First-principles data

We ran r²SCAN on NiPt in P-6m2, hexagonal and found that its volume is 13.3 Å³/atom.
When In2GaAs3 in I-4m2 (-1.5% biaxial strain in the (001) plane) is calculated with GGA-PBEsol, the volume is 25.9 Å³/atom.
We ran SevenNet-l3i5 (machine-learned potential) on Ag2PdSn in Fm-3m, cubic (remark: without LO-TO splitting) and found that its highest zone-center phonon frequency is 134 cm-1.
We ran GGA-PBE on KTaO3 in Pm-3m (-1% biaxial strain in the (001) plane) (remark: doubtful) and found that its hole mass (harmonic mean over directions) is 1.498 m_e.
When Cd2Mg2Se3Te in P3m1, trigonal ((0001) plane strained biaxially by +2.4%) is calculated with SevenNet-0+D3(BJ) (machine-learned potential), the volume is 29.6 Å³/atom.
We ran HSE06@PBE on a 2D sheet of MoS4W and found that its calculated band gap is 2.26 eV.
When FeMnNi3Pd3 in P-4m2, tetragonal is calculated with GGA-PBEsol, the net magnetic moment is 1.21 μB/atom.
When HfZrO4 in P-4m2 (+3% uniaxial strain along [001]) is calculated with GW (G0W0 from LDA), the calculated band gap is 6.14 eV.
We ran LDA on HfN4Zr3 in P4/mmm, tetragonal (remark: doubtful: it includes the strain energy of another functional's geometry) and found that its formation energy is -2.16 eV/atom.
When HfO6Sr2Ti in Amm2, orthorhombic ((001) plane strained biaxially by -0.8%) is calculated with GGA-PBEsol (remark: doubtful), the mean electron effective mass is 2.24 m_e.
When 4H-Au in P63/mmc is calculated with PET-OMat-S (machine-learned potential) (remark: without LO-TO splitting), the highest zone-center phonon frequency is 135 cm-1.
When Ga2LuO6Sc in P-3m1, trigonal is calculated with r2SCAN+rVV10, the calculated band gap is 3.34 eV.
We ran GGA-PBEsol on GeO4Si in P1, triclinic (P1 chemical order, 62% hetero-pairs) and found that its density is 2.905 g/cm³, its mean distance to the nearest neighbour is 1.659 Å, its lattice constant a is 5.141 Å, its lattice constant b is 8.715 Å and its lattice constant c is 9.665 Å.
When CoMnNi3Pt3 in Pmm2, orthorhombic is calculated with PET-OMat-S (machine-learned potential), the volume is 13.1 Å³/atom.
When CdCu5O6 in P3m1 (on the lattice of MgCu5O6) is calculated with GGA-PBE, the density of states within about 0.4 eV of the Fermi level is 0.962 states/eV per atom and the spin polarisation near the Fermi level is -12.40 %.
When GaMo2 in P6_3/mmc, hexagonal is calculated with PET-MAD-S 1.6 (machine-learned potential), the shear modulus (Hill average) is 29.98 GPa, the Young's modulus (Hill average) is 85.52 GPa, the elastic constant C11 is 268.9 GPa, the elastic constant C12 is 212.2 GPa, the elastic constant C13 is 93.66 GPa and the elastic constant C33 is 405.9 GPa.
We ran rSCAN on N3Nb2Ta in R32, rhombohedral and found that its volume is 11.0 Å³/atom.
We ran SevenNet-l3i5 (machine-learned potential) on NiSi2Ti in P4/mmm, tetragonal and found that its shear modulus (Hill average) is 51.13 GPa, its Young's modulus (Hill average) is 135.3 GPa, its elastic constant C11 is 186.3 GPa, its elastic constant C12 is 79.84 GPa, its elastic constant C13 is 111.4 GPa and its elastic constant C33 is 176.9 GPa.
In experiments on SiO2 (C2221), a = 5.034, b = 8.755, c = 8.212 Å (diffraction, on the paper's own axes). In experiments on unstrained SiO2 (α-tridymite, C2221), the density is 2.26 g/cm³ (natural mineral). We ran GGA-PBE on orthorhombic tridymite (silica) in C222_1, orthorhombic (+1% uniaxial deformation along [010]) and found that its lattice constant a is 5.047 Å, its lattice constant b is 9.013 Å, its lattice constant c is 8.362 Å, its density is 2.098 g/cm³, its mean distance to the nearest neighbour is 1.621 Å and its shortest distance from Si to its first shell of neighbours is 1.616 Å.
We ran GGA-PBE on InO3Sc in R-3c, rhombohedral and found that its elastic Debye temperature is 463.7 K.
When Sr2CaGa3Si3H3 in R3 is calculated with GGA-PBEsol (remark: doubtful: the gap is so narrow that the bands may be inverted), the hole mass (harmonic mean over directions) is 0.372 m_e.
When CoCu2Ni in P4mm, tetragonal ((001) plane strained biaxially by -1.2%) is calculated with LDA, the density of states within about 0.2 eV of the Fermi level is 0.758 states/eV per atom, the mean Fermi velocity is 3.360 10⁵ m/s, the spin polarisation near the Fermi level is -44.85 %, the largest spin moment on one atom is 1.407 μB, the energy relative to the unstrained cell is 2.333 meV/atom and the mean in-plane stress, positive in tension is -2.999 GPa.
We ran r²SCAN on As2In3P in Pmm2, orthorhombic ((001) plane strained biaxially by -1%) and found that its lattice constant a is 4.231 Å, its lattice constant b is 12.70 Å, its lattice constant c is 6.097 Å, its density is 5.327 g/cm³, its mean distance to the nearest neighbour is 2.590 Å and its shortest distance from P to its first shell of neighbours is 2.561 Å.
When AlIn in P4/mmm (+4.5% uniaxial strain along [001], other dimensions held) is calculated with GGA-PBE, the density of states within about 0.2 eV of the Fermi level is 0.479 states/eV per atom, the mean Fermi velocity is 13.47 10⁵ m/s and the uniaxial stress, positive in tension is 3.083 GPa.
Experiment gives unstrained WS2 (P63/mmc) a band gap of 1.35 eV (indirect). When WS2 in P63/mmc (+1.2% biaxial strain in the (0001) plane) is calculated with GW (G0W0 from LDA), the calculated band gap is 1.35 eV.
We ran GGA-PBEsol on a 2D sheet of Hf3SSe7Ti (biaxially strained in plane by +2%) and found that its energy relative to the unstrained cell is 7.848 meV/atom and its mean in-plane stress, positive in tension is 1.599 N/m.
When Hf2CoPt2Si4 in Imm2 is calculated with GGA-PBE, the formation energy is -0.47 eV/atom.
We ran GGA-PBE on TiVO4 in Pc (+0.75% biaxial strain in the (001) plane) and found that its volume is 10.5 Å³/atom.
We ran PBE+U on CsF9FeZn3 in P-6c2, hexagonal and found that its largest spin moment on one atom is 3.790 μB.
When LaSm in R-3m is calculated with GGA-PBE, the density is 6.458 g/cm³, the mean distance to the nearest neighbour is 3.735 Å, the lattice constant a is 3.735 Å, the lattice constant c is 18.47 Å and the mean distance from the La site to its 12 nearest neighbours is 3.747 Å.
We ran WC on La2O2Sb in I4/mmm, tetragonal and found that its density of states within about 0.2 eV of the Fermi level is 0.177 states/eV per atom.
We ran rev-vdW-DF2 on BiGe2SbSe5 in R3m, rhombohedral ((0001) plane strained biaxially by -0.5%) and found that its strain normal to the (0001) plane is 0.459 %.